First-principles data

## monoclinic CdCl$_{6}$Mg$_{2}$ (C2/m, monoclinic)
PET-OMAD-S+D3(BJ) (machine-learned potential) results
wavenumber of the lowest-lying optical phonon at the Brillouin zone centre (negative if imaginary): 45.74 cm^-1

## hexagonal GeO$_{2}$
PBEsol results
wavenumber of the lowest-lying optical phonon at the Brillouin zone centre (negative if imaginary): 120.3 cm^-1
mean high-frequency relative permittivity: 3.176
mean long-wavelength refractive index: 1.782
double refraction (n$_{e}$ − n$_{o}$): 0.031
measured: refractive index 1.735 (quartz), size of the birefringence 0.04 (hexagonal); GeO2 (P42/mnm): electronic permittivity 4.4 (along c)

## trigonal AlInPSb (P3m1, trigonal), +2.25% isotropic strain within the (11$\bar{2}$0) plane
PBEsol results
wavenumber of the lowest-lying optical phonon at the Brillouin zone centre (negative if imaginary): 50.07 cm^-1

## tetragonal Ba$_{3}$Hf$_{2}$O$_{9}$Ta (P4/mmm, tetragonal)
SevenNet-l3i5 (machine-learned potential) results
wavenumber of the lowest-lying optical phonon at the Brillouin zone centre (negative if imaginary): 66.00 cm^-1

## hexagonal CoNiO$_{6}$Y$_{2}$ (P$\bar{6}$m2, hexagonal)
MACE-MPA-0 (machine-learned potential) results
remark: not the ground state
wavenumber of the lowest-lying optical phonon at the Brillouin zone centre (negative if imaginary): -46.42 cm^-1

## LiCoF4 (P21/c), -2% uniaxial strain along [100]
r2SCAN results
remark: not the ground state
wavenumber of the lowest-lying optical phonon at the Brillouin zone centre (negative if imaginary): 76.37 cm^-1

## beta1-PdZn
r2SCAN results
wavenumber of the lowest-lying optical phonon at the Brillouin zone centre (negative if imaginary): 174.1 cm^-1

## trigonal HfSe$_{4}$Zr (P$\bar{3}$m1, trigonal), +2.25% isotropic strain within the (0001) plane
PET-OMat-S+D3(BJ) (machine-learned potential) results
wavenumber of the lowest-lying optical phonon at the Brillouin zone centre (negative if imaginary): 27.90 cm^-1

## trigonal O$_{9}$STeW (P3m1, trigonal)
PET-MAD-S 1.6 (machine-learned potential) results
wavenumber of the lowest-lying optical phonon at the Brillouin zone centre (negative if imaginary): -198.5 cm^-1

## LaCo2C2 (I4/mmm)
SevenNet-l3i5 (machine-learned potential) results
wavenumber of the lowest-lying optical phonon at the Brillouin zone centre (negative if imaginary): 78.78 cm^-1

## orthorhombic CuMgO2 (Ama2)
MACE-MPA-0 (machine-learned potential) results
wavenumber of the lowest-lying optical phonon at the Brillouin zone centre (negative if imaginary): 49.76 cm^-1

## orthorhombic Nb$_{2}$O$_{5}$ (Pmmn, orthorhombic)
PBEsol results
wavenumber of the lowest-lying optical phonon at the Brillouin zone centre (negative if imaginary): 37.40 cm^-1